Computed values

formula	space group	functional	remark	result	experimental value
NbSBr	R3m	optB86b-vdW	-	ΔEf -1.12 eV atom⁻¹	-
BaSn2	P63mc	the learned potential PET-MAD, at its own relaxed structure and not DFT's	-	volume after relaxation with a machine learning potential 37.09 Å3/atom; formation energy ΔEf with structures relaxed and evaluated by a machine-learned interatomic potential -0.565 eV atom⁻¹; MLIP energy above competing phases (MLIP-relaxed structures) 149 meV per atom	BaSn2 (P-3m1): volume = 34.65 Å³/atom (293 K, diffraction)
Lu1 Mn1 Pt1	#189	r2SCAN	-	atomic volume 19.3 Å3/atom	-
TiNiSi-type TiPtGe	-	r2SCAN	-	bulk modulus 187 GPa	-
Re2Te3S	P-1	r2SCAN+rVV10	-	net spin moment 0.00 μ_B/atom	-
Co1 Cs3 O4	#51	r2SCAN+U	-	maximum local magnetic moment 2.84 μ_B; magnetic polarization J 0.00 T; magnetic energy difference ΔE = E_other − EFM (lowest-energy other order) -296 meV per magnetic atom	-
Cs1 Mg1 Sm1 Te3	#63	PBE	4f moments left out	net spin moment 0.00 μ_B/atom	-
ScS	P63/mmc	PBE	-	ΔEf -1.85 eV atom⁻¹	ScS (NaCl type, Fm-3m): formation enthalpy = -413 kJ/mol (298 K)
Cu1 F3	#227	r2SCAN	-	ρ_calc 3.25 g/cc; energy relative to competing phases 26 meV per atom; energy of cohesion 3.27 eV atom⁻¹	-
H3 Pd1 Rb3	#127	HSE06	-	theoretical smallest direct gap 2.51 eV; ρ_calc 3.52 g/cc; energy relative to competing phases 22 meV per atom	-
MgPdBr6	R3	r2SCAN+rVV10	-	atomic volume 27.4 Å3/atom	-
K1 Nb1 O2	#194	r2SCAN+rVV10	-	net spin moment 0.00 μ_B/atom	-
Be1 Ni1 Pt6	#225	r2SCAN	-	net spin moment 0.19 μ_B/atom	-
LiCaTiF6	P-31c	r2SCAN	-	net spin moment 0.11 μ_B/atom	-
NbFeSb half-Heusler	-	r2SCAN	-	high-frequency dielectric constant 22.04; lowest Γ-point optical vibrational wavenumber 209 cm⁻¹; highest zone-centre phonon wavenumber with the longitudinal-optical (LO) correction 358 cm⁻¹	-
Li1 Mn2 Se4 Zn1	#82	PBE	-	net spin moment 0.00 μ_B/atom	-